{"compound": "cubic SrWO3", "system": "in the BaWO3 lattice", "method": "DFT (r2SCAN)", "Hill-averaged Poisson ratio": 0.311, "polycrystalline P-wave velocity [km/s]": 5.839, "aggregate shear-wave velocity VS [km/s]": 3.060, "Debye characteristic temperature from elastic data [K]": 430.2}
{"compound": "cubic BP", "method": "DFT-PBEsol", "Hill-averaged Poisson ratio": 0.137, "empirically estimated Vickers hardness [GPa]": 24.61, "polycrystalline P-wave velocity [km/s]": 11.37, "aggregate shear-wave velocity VS [km/s]": 7.373, "Debye characteristic temperature from elastic data [K]": 1065, "measured": "Poisson's ratio = 0.19, Knoop hardness = 3600 kgf/mm², Debye temperature = 950 K (calorimetric, T→0 limit from published cryogenic heat capacities)"}
{"compound": "Cs2Te", "space_group": "Fm-3m", "method": "DFT-PBE", "Hill-averaged Poisson ratio": 0.274, "polycrystalline P-wave velocity [km/s]": 2.191, "aggregate shear-wave velocity VS [km/s]": 1.222, "Debye characteristic temperature from elastic data [K]": 102.9}
{"compound": "rock-salt HfC", "method": "optB88-vdW", "Hill-averaged Poisson ratio": 0.196, "polycrystalline P-wave velocity [km/s]": 6.245, "aggregate shear-wave velocity VS [km/s]": 3.842, "Debye characteristic temperature from elastic data [K]": 543.1, "measured": "Poisson's ratio = 0.18 (298 K), Debye temperature = 549 K (calorimetric, per gram-atom basis, average or preferred value, low-temperature heat capacity)"}
{"compound": "B1 BaS", "method": "rSCAN", "Hill-averaged Poisson ratio": 0.252, "polycrystalline P-wave velocity [km/s]": 4.345, "aggregate shear-wave velocity VS [km/s]": 2.503, "Debye characteristic temperature from elastic data [K]": 257.2}
{"compound": "antifluorite Ca2Si", "method": "r2SCAN+D3(BJ)", "Hill-averaged Poisson ratio": 0.216, "polycrystalline P-wave velocity [km/s]": 6.305, "aggregate shear-wave velocity VS [km/s]": 3.796, "Debye characteristic temperature from elastic data [K]": 401.7}
{"compound": "altaite (PbTe)", "method": "DFT-PBE", "Hill-averaged Poisson ratio": 0.240, "polycrystalline P-wave velocity [km/s]": 3.003, "aggregate shear-wave velocity VS [km/s]": 1.756, "Debye characteristic temperature from elastic data [K]": 176.7, "measured": "Poisson's ratio = 0.26, longitudinal speed of sound = 2910 m/s (rock-salt, ultrasonic), transverse speed of sound = 1600 m/s (NaCl type), Debye temperature = 136 K (from elastic constants, ultrasonic wave velocity)"}
{"compound": "MgS", "space_group": "F-43m", "method": "DFT (LDA)", "Hill-averaged Poisson ratio": 0.364, "polycrystalline P-wave velocity [km/s]": 6.264, "aggregate shear-wave velocity VS [km/s]": 2.896, "Debye characteristic temperature from elastic data [K]": 344.1}
{"compound": "cubic perovskite CsCdCl3", "method": "DFT-PBEsol", "Hill-averaged Poisson ratio": 0.302, "polycrystalline P-wave velocity [km/s]": 3.742, "aggregate shear-wave velocity VS [km/s]": 1.991, "Debye characteristic temperature from elastic data [K]": 217.9}
{"compound": "γ-CuCl", "method": "rev-vdW-DF2", "Hill-averaged Poisson ratio": 0.444, "polycrystalline P-wave velocity [km/s]": 3.898, "aggregate shear-wave velocity VS [km/s]": 1.242, "Debye characteristic temperature from elastic data [K]": 156.2, "measured": "Poisson's ratio = 0.396 (zincblende, Hill average from single-crystal stiffnesses, ultrasonic pulse), longitudinal speed of sound = 3.512 km/s (zincblende, Hill average from single-crystal stiffnesses, ultrasonic pulse), transverse speed of sound = 1.456 km/s (zincblende, Hill average from single-crystal stiffnesses, ultrasonic pulse), Debye temperature = 240 K (sphalerite, 300 K)"}
{"compound": "KF", "space_group": "Fm-3m", "method": "DFT (LDA)", "Hill-averaged Poisson ratio": 0.292, "polycrystalline P-wave velocity [km/s]": 5.064, "aggregate shear-wave velocity VS [km/s]": 2.746, "Debye characteristic temperature from elastic data [K]": 353.4, "measured": "Poisson's ratio = 0.275 (rock salt, 295 K, Hill average of single-crystal constants, ultrasonic pulse), longitudinal speed of sound = 4.651 km/s (rock salt, 298 K, Hill average of single-crystal constants, ultrasonic pulse), transverse speed of sound = 2.571 km/s (rock salt, 295 K, Hill average of single-crystal constants, ultrasonic pulse), Debye temperature = 336 K (cubic)"}
{"compound": "LaIn3", "space_group": "Pm-3m", "method": "DFT (r2SCAN)", "Hill-averaged Poisson ratio": 0.264, "polycrystalline P-wave velocity [km/s]": 3.595, "aggregate shear-wave velocity VS [km/s]": 2.036, "Debye characteristic temperature from elastic data [K]": 224.5, "measured": "Debye temperature = 170 K (AuCu3 type, calorimetric, specific heat)"}
{"compound": "half-Heusler ScPdSb", "space_group": "F-43m", "method": "DFT (r2SCAN)", "Hill-averaged Poisson ratio": 0.299, "polycrystalline P-wave velocity [km/s]": 4.972, "aggregate shear-wave velocity VS [km/s]": 2.664, "Debye characteristic temperature from elastic data [K]": 319.5}
{"compound": "Pt3Li", "space_group": "Pm-3m", "method": "PW91", "Hill-averaged Poisson ratio": 0.312, "polycrystalline P-wave velocity [km/s]": 4.151, "aggregate shear-wave velocity VS [km/s]": 2.168, "Debye characteristic temperature from elastic data [K]": 295.4}
{"compound": "L12 Fe3Pt", "space_group": "Pm-3m", "method": "DFT-PBEsol", "remark": "doubtful", "Hill-averaged Poisson ratio": 0.372}
{"compound": "Hf3SiO8", "space_group": "P-43m", "method": "DFT-PBE", "Hill-averaged Poisson ratio": 0.331, "polycrystalline P-wave velocity [km/s]": 6.257, "aggregate shear-wave velocity VS [km/s]": 3.149, "Debye characteristic temperature from elastic data [K]": 479.5}